| crystal | space group | case | theory | result | lab value |
|---|---|---|---|---|---|
| Ge2Bi2Te5 | R3m | +2.25% biaxial strain in the (0001) plane, other dimensions held | rev-vdW-DF2 | theoretical band-gap energy 0.3 eV | - |
| Ba₃MnIrO₆ | No. 167 | - | PBE+U | atomic volume 16 Å³/atom | - |
| red HgI₂ | - | - | PET-OMAD-S+D3(BJ) (machine-learned potential) | atomic volume 36 Å³/atom | volume 39.46 Å³/atom (diffraction) |
| Ti₃C₂Ge | No. 194 | +0.8% biaxial strain in the (0001) plane | PET-OMAD-S (machine-learned potential) | atomic volume 12 Å³/atom | - |
| MgSn₂O₃ | - | atomically thin sheet, +4% uniaxial strain along a shortest lattice vector, other dimensions held | r²SCAN | energy relative to the unstrained structure 15.26 meV atom⁻¹; uniaxial stress (tension positive) 3.389 N/m | - |
| Cr₄TiCN₄ | No. 156 | - | PBE | DOS spin polarization near E_F -15.92 %; largest atomic spin magnetic moment 0.297 μ_B | - |
| BiSbAs₂O₁₀ | No. 2 | +2% biaxial strain in the (100) plane | WC | atomic volume 15 Å³/atom | - |
| MoFeCdAl9 | P-6m2 | - | PET-OMat-S (machine-learned potential) | atomic volume 17 Å³/atom | - |
| Li₂AuCuCd₄ | No. 160 | on the lattice of Li2AuAgCd4 | PBE | average nearest-neighbour interatomic distance 2.799 Å; ⟨d⟩ from the Cu site to its 14 NNs 3.088 Å | - |
| RuCoNi₂Si₈ | No. 10 | -3% biaxial strain in the (001) plane | r²SCAN | density of electronic states g(E) within roughly 0.4 eV on either side of the Fermi level 0.236 states/eV per atom; energy relative to the unstrained structure 24.91 meV atom⁻¹; average in-plane stress (σ_xx + σ_yy)/2 (tensile > 0) -9.795 GPa | - |
| high quartz (SiO₂) | - | - | HSE06@PBE | theoretical band-gap energy 7.4 eV | SiO2 (quartz, P3121): band gap 9.0 eV (approximate) |
| BiSb | P21/m | - | PBE | length of lattice vector a 4.757 Å; b lattice parameter 4.472 Å; unit-cell edge length c 6.524 Å; mass per unit volume 7.941 g/cc; average nearest-neighbour interatomic distance 2.991 Å; lattice parameter β (conventional cell) 94.72 degrees | BiSb (R-3m): density 8.392 g/cm³ (284.15 K, specific gravity of Bi-Sb alloy) |
| FeOF | No. 31 | -2.4% biaxial strain in the (001) plane | r²SCAN | atomic volume 11 Å³/atom | - |
| FeAl₂F₉ | No. 164 | - | PBE+U | net spin moment 0.0 Bohr magnetons per atom | - |
| YSi₂VO₈ | No. 119 | - | PBE | theoretical band-gap energy 0.8 eV | - |
| Li3In | Fm-3m | +3% uniaxial strain along [110], other dimensions held | PBE | average nearest-neighbour interatomic distance 2.875 Å; d_min(In–first shell) 2.883 Å; largest In–ligand distance in the first coordination shell 2.930 Å | - |